| compound | space group | case | theory | remark | result | experimental value |
|---|---|---|---|---|---|---|
| NiCo5Ge3 | P63/mcm | at 6 GPa | r²SCAN | - | calculated band gap 0.00 eV | - |
| anti-CdI2-type OTi₂ | P3̄m1 | under uniaxial strain of -3% in the [11̄00] direction | MS0 | - | density of states within about 0.2 eV of the Fermi level 0.337 states/eV per atom; mean Fermi velocity 4.164 10⁵ m/s; energy relative to the unstrained cell 11.11 meV/atom; uniaxial stress, positive in tension -8.970 GPa | - |
| CaV2O6 | C2/m | -0.5% uniaxial strain along [010] | r²SCAN | - | energy relative to the unstrained cell 0.200 meV/atom; uniaxial stress, positive in tension -0.801 GPa | - |
| 2H-NbSe2 | P63/mmc | - | HSE06+D3(BJ) | doubtful: a label or description may not fit the structure that was computed | density of states within about 0.2 eV of the Fermi level 0.736 states/eV per atom; shear modulus (Hill average) 30.65 GPa; Young's modulus (Hill average) 78.60 GPa; energy relative to the octahedral (1T) structure -27.65 meV/atom | - |
| BaMgS2 | Pmmn | - | PBEsol | - | formation energy -1.80 eV/atom | - |
| Al4PAs3 | Amm2 | - | B3PW91 | - | calculated smallest direct gap 2.685 eV | - |
| Cu₃Ni₃Sn₂ | Pm | ε_biax = +2.4% in the (010) plane, all other strains zero | r²SCAN | - | mean distance to the nearest neighbour 2.613 Å; shortest distance from Cu to its first shell of neighbours 2.579 Å; longest distance from Cu to its first shell of neighbours 2.936 Å | - |
| Al₄HfIr₅ | P4/mmm | - | LDA | doubtful: it includes the strain energy of another functional's geometry | formation energy -0.93 eV/atom | - |
| AgAuCu₂ | I4̄m2 | - | PET-MAD-S 1.6 (machine-learned potential) | - | bulk modulus 122 GPa | - |
| tetragonal Ge₂Lu₂O₇ | - | - | r2SCAN+D3(BJ)-ATM | doubtful | hole mass (harmonic mean over directions) 2.492 m_e | - |
| Al₄Ga₄Se₇Te | P3m1 | - | LDA | doubtful: it includes the strain energy of another functional's geometry | formation energy -0.57 eV/atom | - |
| CaCrF₆ | R3̄ | - | PBEsol | - | bulk modulus 7 GPa | - |
| ZrAl3-type InPd₃ | - | under uniaxial strain of +1.5% in the [001] direction | r²SCAN | - | volume 16.1 Å³/atom | - |
| La8Zn6AlTl | Fmm2 | - | r²SCAN | doubtful: it includes the strain energy of another functional's geometry | formation energy -0.31 eV/atom | - |
| Ag8InSn2 | C2/m | - | HSE06 | - | volume 19.3 Å³/atom | - |
| Ti₃Zn₅ | Pmmm | - | PET-OMat-S (machine-learned potential) | - | bulk modulus 102 GPa | - |
| RbKCu4Cl4I2 | Pm | - | PBEsol | - | volume 25.5 Å³/atom | - |
| 9R-BaO₃Si | - | - | HSE06 | - | calculated band gap 5.40 eV | - |
| Fe2SiGe | P21 | - | HSE06 | - | largest spin moment on one atom 2.314 μB | - |
| C₉H₉NO₂ | P1̄ | ε_biax = +2.4% in the (001) plane, all other strains zero | r2SCAN+D3(BJ) | - | calculated smallest direct gap 3.204 eV | - |
| InRh₂Ta₂ | I4/mmm | - | r²SCAN | - | lattice constant a 3.132 Å; lattice constant c 17.21 Å; density 13.43 g/cm³; mean distance to the nearest neighbour 2.717 Å | - |
| GeN₂Zn | R3̄m | - | PBEsol | without LO-TO splitting | highest zone-center phonon 868 cm-1 | GeN2Zn (Pna21): highest zone-centre phonon 785.9 cm⁻¹ (single crystal, polarized micro-Raman) |
| spinel Al₂CdO₄ | - | pressure: 4 GPa | PBEsol | - | Poisson's ratio (Hill average) 0.349; longitudinal speed of sound in a polycrystal 7.486 km/s; transverse speed of sound in a polycrystal 3.605 km/s; elastic Debye temperature 553.7 K | - |
| CBrAs | R3m | -1.5% biaxial strain in the (0001) plane | r2SCAN+D3(BJ) | - | hole mass (harmonic mean over directions) 1.014 m_e; energy relative to the unstrained cell 0.724 meV/atom; mean in-plane stress, positive in tension -0.272 GPa | - |